DFT (r2SCAN) predicts that RbF2 (space group Pa-3, cubic) has a formation energy of -2.0 eV per atom.
r2SCAN+U predicts that Zn4FeO5 (space group Aem2) has a formation energy of -1.6 eV per atom.
r2SCAN+U predicts that TiSiO4 (space group I41/amd) has a formation energy of -3.1 eV per atom.
HSEsol gives BaHgOTe (space group P63mc, hexagonal) a formation energy of -1.5 eV per atom.
r2SCAN+rVV10 predicts that CaMg4ZnP4 (space group Pm, monoclinic) has a formation energy of -0.9 eV per atom.
DFT (r2SCAN) gives KSr2Au3Bi3 (space group P63/mcm, hexagonal) a formation energy of -0.7 eV per atom.
DFT (PBE) gives EuMgAg (space group Pnma, orthorhombic) a formation energy of -0.3 eV per atom.
DFT (r2SCAN) gives MnFe2Co (space group P4/mmm, tetragonal) a formation energy of -0.1 eV per atom.
PBE+U predicts that LaMnO3 (space group Pnma) has a formation energy of -2.9 eV per atom. When it is measured, the formation enthalpy is -1425 kJ/mol (298.15 K, experimental standard enthalpy).
hybrid DFT (HSE06) gives La4O4S3 (space group Amm2, orthorhombic) a formation energy of -3.0 eV per atom.
DFT (PBE) gives Lu4O4SeS (space group P2/c, monoclinic) a formation energy of -3.1 eV per atom.
DFT (r2SCAN) gives Lu2O3 (space group R-3c) a formation energy of -3.8 eV per atom. Measurements on Lu2O3 (Ia-3) find a formation enthalpy of -1878.2 kJ/mol (298.15 K).